First-principles data

We ran PET-OMAD-S+D3(BJ) (machine-learned potential) on ordered In$_{0.25}$Ga$_{0.75}$Te$_{0.75}$S$_{0.25}$ (space group P3m1, trigonal) (+2% biaxial strain in the (0001) plane) and found that its strain energy E$_s$ is 5.908 meV/atom and its mean in-plane stress σ$_∥$ (positive = tensile) is 1.682 GPa. When ordered AlP$_{0.5}$Sb$_{0.5}$ (space group R3m, rhombohedral) (at 3 GPa) is calculated with r²SCAN, the cell parameter a is 4.056 Å, the c lattice constant is 20.02 Å, the mass density is 3.610 g/cm³, the average nearest-neighbor distance is 2.421 Å, the shortest Sb–neighbor distance in the first coordination shell is 2.563 Å and the longest Sb bond length in the first coordination shell is 2.626 Å. We ran GGA-PBEsol on ordered GaSe$_{0.5}$S$_{0.5}$ (space group R3m, rhombohedral) and found that its stiffness matrix element C44 is 19.27 GPa, its Poisson's ratio ν$_H$ in the Hill approximation is 0.272, its polycrystalline longitudinal elastic wave velocity v$_l$ is 3.879 km s⁻¹, its transverse elastic wave velocity in the polycrystal is 2.173 km s⁻¹ and its Debye temperature from elastic constants is 268.1 K. When Al$_3$Cu$_2$Y (space group P6/mmm, hexagonal) (+1.5% shear strain between [0001] and [11-20]) is calculated with MACE-MPA-0 (machine-learned potential), the lowest optical phonon frequency at Γ (imaginary shown as negative) is 118.3 cm^-1. When AuKRbAs (space group P2$_1$/m, monoclinic) (-1.5% biaxial strain in the (010) plane) is calculated with MACE-MPA-0 (machine-learned potential), the atomic volume is 31.9 Å3/atom. We ran SCAN0 on ZrCu$_2$Na$_2$S$_4$ (space group C2/m, monoclinic) and found that its theoretical band gap is 1.60 eV. When GaB$_3$As$_3$Sb (space group Cm, monoclinic) is calculated with r²SCAN, the heat of formation is 0.15 eV per atom. We ran WC on Zr$_3$MgAs (space group Pm$\bar{3}$m, cubic) and found that its density of states within about 0.2 eV of the Fermi energy is 0.745 states/eV per atom. We ran r²SCAN on SrS3 (space group Pc) and found that its mean nearest-neighbour distance of S is 2.080 Å. When half-Heusler PtYSb is calculated with PET-OMAD-S (machine-learned potential), the atomic volume is 23.2 Å3/atom. Experiment gives it a volume of 23.05 Å³/atom (diffraction). We ran PET-OMat-S (machine-learned potential) on TaMo$_2$TiSi$_4$ (space group Pmm2, orthorhombic) and found that its polycrystalline shear modulus in the Voigt-Reuss-Hill approximation is 64.42 GPa, its polycrystalline Young's modulus (Hill) is 171.9 GPa, its Poisson's ratio ν$_H$ in the Hill approximation is 0.334, its polycrystalline longitudinal elastic wave velocity v$_l$ is 5.963 km s⁻¹, its transverse elastic wave velocity in the polycrystal is 2.976 km s⁻¹ and its Debye temperature from elastic constants is 401.2 K. When CdZn$_2$PbSe$_2$Te$_2$ (space group Cm, monoclinic) is calculated with r²SCAN, the heat of formation is -0.56 eV per atom. We ran HSE on CaIrRuSi2 (space group I-4m2) (on the lattice of CaIrRuGe2) and found that its lowest optical phonon frequency at Γ (imaginary shown as negative) is 148.2 cm^-1. We ran LDA on Mg$_2$SrP$_2$O$_8$ (space group P$\bar{3}$, trigonal) (remark: doubtful: it includes the strain energy of another functional's geometry) and found that its heat of formation is -3.04 eV per atom. When RuLuKH$_6$ (space group F$\bar{4}$3m, cubic) is calculated with HLE16, the mean electronic dielectric constant ε$_∞$ is 4.705, the zero-frequency electronic refractive index (directional average) is 2.169 and the Δn (n$_e$ − n$_o$) is 0.000. We ran PET-MAD-S 1.6 (machine-learned potential) on Ga$_2$CuAsSe$_2$ (space group I$\bar{4}$m2, tetragonal) and found that its stiffness matrix element C44 is 42.16 GPa, its Poisson's ratio ν$_H$ in the Hill approximation is 0.284, its polycrystalline longitudinal elastic wave velocity v$_l$ is 4.413 km s⁻¹, its transverse elastic wave velocity in the polycrystal is 2.424 km s⁻¹ and its Debye temperature from elastic constants is 286.0 K.